DFT results

formula & symmetry & method & result & measured \\
\hline
La3Y2Sb3 & P63/mcm & r2SCAN+rVV10 & net moment 0.0 μB/atom & - \\
AuCu3-type TmPt3 & - & r2SCAN meta-GGA & energy of formation -1.2 eV/atom & formation enthalpy -364.4 kJ/mol (powder, direct synthesis calorimetry) \\
C22H22N4 & P-1 & r2SCAN+rVV10 & hole mass (at 18° from the normal to the bc plane) 4.6 m_e; hole mass (at 20° from the normal to the ab plane) 9.5 m_e; hole mass (at 17° from b) 39 m_e & - \\
Hg3Te2Se & Imm2 & r2SCAN+rVV10 & elastic constant (C11) 68.4 GPa; elastic constant (C12) 28.3 GPa; elastic constant (C13) 41.4 GPa; elastic constant (C22) 68.5 GPa; elastic constant (C23) 41.4 GPa; elastic constant (C33) 55.0 GPa & - \\
SrCaMgP2 & Cmc21 & r2SCAN+rVV10 shifted to the HSE06 gap & refractive index at long wavelengths 2.66; electronic permittivity 7.09; refractive index at 589 nm 3.02; birefringence at long wavelengths 0.015; birefringence at 589 nm 0.003; onset of direct absorption at 1 per μm 2.27 eV & - \\
C22H40N2O4 & P-1 & r2SCAN+rVV10 & electrons per atom (filled shells, C 2p) 2.9; band centre from the valence band top (filled shells, C 2p) -3.74 eV; electrons per atom (filled shells, H 1s) 0.7; band centre from the valence band top (filled shells, H 1s) -4.04 eV; electrons per atom (filled shells, O 2p) 4.7; band centre from the valence band top (filled shells, O 2p) -3.02 eV & - \\
Np2Cl8F & P-1 & r2SCAN+rVV10 & volume 28 Å³/atom & - \\
CaAl2Te4 & I422 & r2SCAN+rVV10 & volume 31 Å³/atom & - \\